DFT results

Calculations on a niobium-for-chromium substitution in Cr-Co compound CrCo3 in Pm-3m, cubic (1 in 8) with MS1 (remark: doubtful) yield a net magnetic moment of the simulation cell (spin only) of 31.45 μB.
Calculations on a (001)-oriented surface of Yb-Ni-Ga compound YbNiGa in Pnma, orthorhombic (14.7 Å film) with HSEsol (remark: doubtful: it includes the strain energy of another functional's geometry) yield a surface energy σ of 1.25 J/m².
Calculations on a (100) film of potassium lithium sulfide KLiS (about 13 Å thick, with Na for the outermost K) with HISS+SOC yield a valence band maximum below the vacuum level of 5.61 eV.
Calculations on a palladium-for-copper substitution in AgCu2PS4 in Pmn21, orthorhombic (1 in 8) with HSE06 (remark: doubtful) yield a calculated width of the largest electronic gap close to E_F of 1.139 eV.
Calculations on ordered In0.8Ga0.2Te0.6Se0.4 in R-3m, rhombohedral with r²SCAN+SOC (remark: doubtful) yield a near-Fermi-level density of states (DOS, window half-width ≈ 0.2 eV) of 0.449 states/eV per atom.
With PBEsol, we obtain for the barium zinc germanide BaZnGe in Cmcm, orthorhombic a V/N of 26.6 A^3/atom. Experimentally, BaZnGe (P63/mmc) has a volume of 27.68 Å³/atom (diffraction).
With PET-OMat-S (machine-learned potential), we obtain for a neutral rhodium-site vacancy (site 1 of 2) in Rh-Pd-Al compound Rh4PdAl5 in P4/mmm, tetragonal (40-atom cell, from the pure elements) a defect formation energy of 2.18 eV.
Calculations on the thallium iodide TlI3 in Pnma, orthorhombic with SevenNet-l3i5 (machine-learned potential) yield a V/N of 44.0 A^3/atom.
With HSE06, we obtain for LuCuSi in P63/mmc a near-Fermi-level density of states (DOS, window half-width ≈ 0.4 eV) of 0.232 states/eV per atom.
With r2SCAN, we obtain for a tin-for-aluminum substitution in Sc-Cu-Al compound ScCu4Al in F-43m, cubic (1 in 4) a cell length a of 6.926 Å, an average nearest-neighbor distance at the 16-coordinate dopant site of 2.943 Å and an atomic volume change ΔΩ/Ω_0 of 1.445 %.
With PBEsol, we obtain for a neutral Co-on-Ti antisite (site 1 of 2) in Ti2Ir2Co2GaAl in P-4m2 (32-atom cell) an average outward relaxation of the first-neighbor shell around the defect of -0.026 Å and a maximum host-atom displacement of 0.035 Å.
Calculations on an antimony-for-tin substitution (3-fold site) in ordered Sn0.5Ge0.5S0.25Te0.75 in R3m, rhombohedral (1 in 8) with LDA (remark: doubtful: it includes the strain energy of another functional's geometry) yield a substitution energy of 1.05 eV.
Calculations on a gallium-for-zinc substitution in Ag-Zn-In compound AgZn4In in F-43m, cubic (1 in 16) with r2SCAN yield a cell length a of 7.434 Å, an average nearest-neighbor distance at the 6-coordinate dopant site of 2.797 Å and an atomic volume change ΔΩ/Ω_0 of 3.715 %.
Calculations on the barium lead zirconium oxide Ba2PbZr3O9 in C2, monoclinic with HSE06 yield a calculated band gap E_g of 4.77 eV.
Calculations on a (110)-oriented surface of Sr-Au-Ag compound SrAuAg in Pnma, orthorhombic (4.0 Å film) with r²SCAN+SOC yield a near-Fermi-level density of states (DOS, window half-width ≈ 0.2 eV) of 0.234 states/eV per atom.
Calculations on a germanium-for-gallium substitution in Ca-Sc-Ga compound CaScGa in P4/nmm, tetragonal (1 in 8) with PBEsol (remark: doubtful: the average over energy may be far from the value at the Fermi level itself, and can even change the other way) yield a near-Fermi-level density of states (DOS, window half-width ≈ 0.4 eV) of 0.700 states/eV per atom.
With HSE06, we obtain for the (110) surface of Zr3Ni in Cmcm (12.3 Å film) a near-Fermi-level density of states (DOS, window half-width ≈ 0.2 eV) of 0.645 states/eV per atom.
Calculations on InRhO3 perovskite with HSE06 yield a calculated lowest direct band-gap energy E_dir of 2.242 eV.
Calculations on the indium cadmium titanium chloride InCdTiCl6 in P312, trigonal with r²SCAN+rVV10 yield a net spin moment of 0.11 μ_B/atom.
With rev-vdW-DF2+SOC, we obtain for PuOI in P4/nmm, tetragonal (remark: doubtful) a near-Fermi-level density of states (DOS, window half-width ≈ 0.2 eV) of 1.669 states/eV per atom.
With PBEsol, we obtain for a scandium-for-yttrium substitution in LaYSeS in R3m, rhombohedral (1 in 7) a substitution energy of 0.51 eV.
With PBEsol, we obtain for a (010)-oriented surface of yttrium tungsten oxide YWO4 in Cmmm, orthorhombic (10.3 Å film) a surface energy σ of 0.64 J/m².
With BEEF-vdW, we obtain for the (110) surface of Sc2IrAl in P4/mmm (9.3 Å film) a near-Fermi-level density of states (DOS, window half-width ≈ 0.2 eV) of 0.628 states/eV per atom.
With PET-OMAD-S (machine-learned potential), we obtain for a neutral tantalum-on-yttrium antisite (site 2 of 2) in Y-Ta-Pt compound Y3TaPt12 in P4/mmm, tetragonal (32-atom cell, from the pure elements) a defect formation energy of 1.24 eV.